half-Heusler LiCdP
functional: DFT (PBEsol)
remark: without LO-TO splitting
highest phonon wavenumber at q = 0 (without LO–TO splitting): 293 cm^-1

Pb₃SiGe₄ (space group P3m1)
functional: SevenNet-0 (machine-learned potential)
remark: without LO-TO splitting
highest phonon wavenumber at q = 0 (without LO–TO splitting): 336 cm^-1

Pt3NiAl4 (space group R3), +0.5% biaxial strain in the (0001) plane
functional: PET-OMAD-S (machine-learned potential)
remark: without LO-TO splitting
highest phonon wavenumber at q = 0 (without LO–TO splitting): 358 cm^-1

rutile germania (space group P4₂/mnm), under uniaxial strain of +1.5% in the [110] direction, other dimensions fixed
functional: DFT (PBE)
remark: without LO-TO splitting
highest phonon wavenumber at q = 0 (without LO–TO splitting): 771 cm^-1
experiment: unstrained GeO2 (rutile-type, P42/mnm): highest zone-centre phonon 873 cm⁻¹ (300 K, micro-Raman spectroscopy)

ScAlN₂ (space group P4/mmm), uniaxial strain ∥ [100]: +2%
functional: RPBE
remark: without LO-TO splitting
highest phonon wavenumber at q = 0 (without LO–TO splitting): 611 cm^-1

Mg2TeS (space group P-4m2)
functional: BLYP
remark: without LO-TO splitting
highest phonon wavenumber at q = 0 (without LO–TO splitting): 289 cm^-1

MgCdSe₂ (space group R3m), biaxially strained by +1% in the (101̄0) plane
functional: DFT (PBE)
remark: without LO-TO splitting
highest phonon wavenumber at q = 0 (without LO–TO splitting): 263 cm^-1

KVO₂ (space group P4/mmm)
functional: MACE-MPA-0 (machine-learned potential)
remark: without LO-TO splitting
highest phonon wavenumber at q = 0 (without LO–TO splitting): 655 cm^-1

Sc2InN3 (space group I4/mmm), -1.5% biaxial strain in the (001) plane, other dimensions held
functional: PET-MAD-S 1.6 (machine-learned potential)
remark: without LO-TO splitting
highest phonon wavenumber at q = 0 (without LO–TO splitting): 584 cm^-1

SnO2 (space group P3221)
functional: DFT (PBEsol)
remark: without LO-TO splitting
highest phonon wavenumber at q = 0 (without LO–TO splitting): 751 cm^-1
experiment: SnO2 (rutile, P42/mnm): highest zone-centre phonon 779.5 cm⁻¹ (powder, 80 K, Raman spectroscopy)

cubic aluminum arsenide, biaxially strained by -0.5% in the (001) plane
functional: DFT (PBEsol)
remark: without LO-TO splitting
highest phonon wavenumber at q = 0 (without LO–TO splitting): 355 cm^-1
experiment: unstrained AlAs (zinc blende, F-43m): highest zone-centre phonon 363 cm⁻¹ (Raman)

KPb₂PCl₂ (space group P6̄m2), external pressure of 8 GPa
functional: PET-MAD-S 1.6 (machine-learned potential)
remark: without LO-TO splitting
highest phonon wavenumber at q = 0 (without LO–TO splitting): 277 cm^-1

Na₃BiO₄ (space group Cmmm), biaxially strained by -1.6% in the (001) plane
functional: PET-OMat-S (machine-learned potential)
remark: without LO-TO splitting
highest phonon wavenumber at q = 0 (without LO–TO splitting): 539 cm^-1

2H-cuprous aluminate (space group P6₃/mmc)
functional: MACE-MPA-0 (machine-learned potential)
remark: without LO-TO splitting
highest phonon wavenumber at q = 0 (without LO–TO splitting): 757 cm^-1
experiment: CuAlO2 (delafossite, R-3m): highest zone-centre phonon 767 cm⁻¹ (powder, Raman spectroscopy)

SnGe₃Te₄ (space group C2/m)
functional: DFT-LDA
remark: without LO-TO splitting
highest phonon wavenumber at q = 0 (without LO–TO splitting): 157 cm^-1

WTeO₆ (space group P4/mbm)
functional: PET-MAD-S 1.6 (machine-learned potential)
remark: without LO-TO splitting
highest phonon wavenumber at q = 0 (without LO–TO splitting): 1022 cm^-1

Ti₂SnMoS₈ (space group C2/m)
functional: GFN1-xTB (tight binding)
remark: without LO-TO splitting
highest phonon wavenumber at q = 0 (without LO–TO splitting): 354 cm^-1

SiGe₂ (space group Pnnm)
functional: PET-OMAD-S (machine-learned potential)
remark: doubtful: it relaxed to a cell whose proportions differ from the given one's by over 8%; without LO-TO splitting
highest phonon wavenumber at q = 0 (without LO–TO splitting): 319 cm^-1

Cs₄SnGeBr₁₂ (space group R3̄m)
functional: SevenNet-0 (machine-learned potential)
remark: without LO-TO splitting
highest phonon wavenumber at q = 0 (without LO–TO splitting): 223 cm^-1

ZnHgS₂ (space group P4̄m2), under uniaxial strain of +1.5% in the [100] direction, other dimensions fixed
functional: DFT (PBE)
remark: without LO-TO splitting
highest phonon wavenumber at q = 0 (without LO–TO splitting): 282 cm^-1

Sc₂GaAl₂N₅ (space group R3̄m)
functional: PET-MAD-S 1.6+D3(BJ) (machine-learned potential)
remark: without LO-TO splitting
highest phonon wavenumber at q = 0 (without LO–TO splitting): 758 cm^-1

SiGe (space group P3m1), external pressure of 2 GPa
functional: GFN1-xTB (tight binding)
remark: without LO-TO splitting
highest phonon wavenumber at q = 0 (without LO–TO splitting): 450 cm^-1
experiment: Si0.5Ge0.5 (diamond-type random alloy, Fd-3m): highest zone-centre phonon 490 cm⁻¹ (film, 300 K, Raman scattering)

Mg₂GaAl₃O₈ (space group Cm)
functional: MACE-MPA-0 (machine-learned potential)
remark: without LO-TO splitting
highest phonon wavenumber at q = 0 (without LO–TO splitting): 780 cm^-1

LiBrF₆ (space group R3̄)
functional: DFT (PBEsol)
remark: without LO-TO splitting
highest phonon wavenumber at q = 0 (without LO–TO splitting): 567 cm^-1